{"formula": "hexagonal ScAlCO", "sg": "P63mc, No. 186", "xc": "DFT-r2SCAN", "crystal density [g/cm^3]": 3.58, "formation energy ΔEcp relative to the most competing phases [meV per atom]": -36, "energy of cohesion [eV per atom]": 6.45}
{"formula": "monoclinic strontium niobium oxide Sr2Nb2O7", "sg": "C2/m, No. 12", "xc": "DFT-r2SCAN", "shear modulus G [GPa]": 22, "modulus of elasticity in tension [GPa]": 60}
{"formula": "cubic Ca-In compound CaIn7", "sg": "Fm-3m, No. 225", "xc": "DFT-r2SCAN", "crystal density [g/cm^3]": 6.70, "energy of cohesion [eV per atom]": 2.55, "DOS at EF [per eV per atom]": 0.50}
{"formula": "monoclinic scandium gallium oxide ScGaO3", "sg": "C2/m, No. 12", "xc": "r2SCAN0", "magnetic moment [μ_B/atom]": 0.00}
{"formula": "hexagonal aluminum selenide AlSe", "sg": "P63/mmc, No. 194", "xc": "r2SCAN+rVV10", "aa component of the lattice thermal conductivity tensor at 300 K (BTE with r2SCAN force constants) [W/m-K]": 34.31, "BTE-calculated b-direction phonon thermal conductivity κph at 300 K in r2SCAN [W/m-K]": 34.31, "κL along c at 300 K (r2SCAN-BTE) [W/m-K]": 2.00, "cutoff MFP giving half of the total lattice thermal conductivity at 300 K by the BTE with the r2SCAN meta-GGA [nm]": 96.9, "Tr(κL)/3 of the isotopically pure material at 300 K (BTE, r2SCAN functional) [W/m-K]": 27.02, "proportion of heat-carrying phonon scattering due to four-phonon interactions in an r2SCAN BTE calculation at 300 K [%]": 12.1}
{"formula": "monoclinic Ca3Si2P4", "sg": "P21/c, No. 14", "xc": "AMSET without the carriers' screening of phonons (r2SCAN's bands fitted to HSE06's, with spin-orbit coupling)", "hole mobility at 600 K (AMSET) [cm²/(V s)]": 18, "maximum p-type power factor at 600 K from AMSET [μW/(cm K²)]": 4.4, "p-type Seebeck coefficient S (10¹⁹ cm⁻³, 600 K, AMSET) [uV/K]": 327, "figure of merit zT at 600 K and optimal hole doping, using an assumed value of κl": 0.23, "μh (AMSET, 600 K, second-best axis) [cm²/(V s)]": 18, "intrinsic hole–polar-phonon scattering rate at 600 K [per ps]": 127.1}
{"formula": "hexagonal Th-Hg compound ThHg2", "sg": "P63/mmc, No. 194", "measured": "volume 24.96 Å³/atom (diffraction)", "xc": "optB86b-vdW", "volume per atom [Å3/atom]": 25.5}
{"formula": "Zn3AlRhO6", "sg": "R3m", "xc": "DFT-r2SCAN", "magnetic moment [μ_B/atom]": 0.00}
{"formula": "MgCrV(PO4)2(OH)2", "sg": "P-1", "xc": "r2SCAN+U", "maximum local magnetic moment [Bohr magnetons]": 2.45, "saturation magnetization [T]": 0.00, "magnetic energy difference ΔE = E_other − EFM (lowest-energy other order) [meV per magnetic atom]": -1}
{"formula": "monoclinic Na3Ti2Si2O8(PO4)", "sg": "Cc, No. 9", "xc": "DFT-HSE06", "volume per atom [Å3/atom]": 12.1}
{"formula": "δ-NbN", "xc": "DFT-r2SCAN", "magnetic moment [μ_B/atom]": 0.00}
{"formula": "Lu6UO12", "sg": "R-3", "xc": "DFT-HSE06", "computed minimum direct energy gap [eV]": 3.65}
{"formula": "rhombohedral Cu3NbTe3S", "sg": "R3m, No. 160", "case": "temperature: 300, mass of: S, mass: 127.6", "xc": "Boltzmann equation in r2SCAN, with S's mass set to 127.6", "r2SCAN Boltzmann-transport lattice thermal conductivity κ_lat at 300 K, averaged over x, y and z, with the mass of one element artificially changed [W/m-K]": 4.42, "lattice thermal conductivity along the most conductive direction at 300 K (BTE, r2SCAN, atomic mass of one element changed) [W/m-K]": 4.51, "lowest directional κL at 300 K (r2SCAN, phonon BTE, mass of one element altered) [W/m-K]": 4.24, "lattice thermal conductivity anisotropy κ_max/κ_min at 300 K with one element's mass changed (BTE, r2SCAN)": 1.06, "r2SCAN BTE isotope-pure κph at T = 300 K, averaged over directions, with one element assigned a different mass [W/m-K]": 4.50, "average phonon linewidth-to-frequency ratio at 300 K from the r2SCAN Boltzmann transport equation with the mass of one element modified [%]": 1.16}
{"formula": "monoclinic Ag2CdSnSe3S", "sg": "Pc, No. 7", "xc": "DFT-HSE06", "computed energy band gap [eV]": 1.20}
{"formula": "monoclinic nickel vanadium oxide Ni2V4O9", "sg": "Cc, No. 9", "xc": "r2SCAN+U", "volume per atom [Å3/atom]": 9.9}
{"formula": "tetragonal erbium copper germanide ErCu4Ge2", "sg": "P42/mnm, No. 136", "xc": "DFT-r2SCAN", "shear modulus G [GPa]": 46, "modulus of elasticity in tension [GPa]": 122}
{"formula": "stannite-type Cu2ZnSiSe4", "xc": "r2SCAN+rVV10", "volume per atom [Å3/atom]": 20.8}
{"formula": "rhombohedral AgAlSiO4", "sg": "R3c, No. 161", "xc": "DFT-r2SCAN", "static k value": 4.0}
{"formula": "sulvanite Cu3NbTe4", "sg": "P-43m", "xc": "r2SCAN+rVV10", "max. k_t² [%]": 0.2, "piezoelectric charge coefficient d33 along the direction of its maximum [pC/N]": 2.3, "largest e33 over all crystal orientations [C m⁻²]": 0.11, "max. clamped-film piezoelectric constant e31,f [C m⁻²]": 0.10, "maximum piezoelectric voltage constant g33 [mV m/N]": 26.2, "maximum energy harvesting figure of merit e31,f²/ε [GPa]": 0.1}
{"formula": "brownmillerite Sr2In2O5", "sg": "Ima2", "xc": "DFT-PBEsol", "minimum principal strain per unit electric field along the polar axis [pC/N]": -7.5, "k²_max (thickness-shear mode) [%]": 7.0, "max. clamped-film piezoelectric constant e31,f [C m⁻²]": 1.02, "maximum energy harvesting figure of merit e31,f²/ε [GPa]": 7.1}
{"formula": "tetragonal Mg-Ag-Zn compound Mg4AgZn", "sg": "I422, No. 97", "xc": "DFT-r2SCAN", "volume per atom [Å3/atom]": 19.9}
{"formula": "orthorhombic BeGeN2", "sg": "Pna21, No. 33", "xc": "r2SCAN+U", "formation energy from the elements [eV per atom]": -0.76}
{"formula": "alpha-AgGaO2", "sg": "R-3m", "case": "(01-12) surface", "xc": "DFT-r2SCAN", "IP [eV]": 5.49}
{"formula": "(103) tetragonal zinc tin antimonide ZnSnSb2 surface", "sg": "I-42d, No. 122", "xc": "r2SCAN+rVV10", "specific surface energy [J/m2]": 0.72}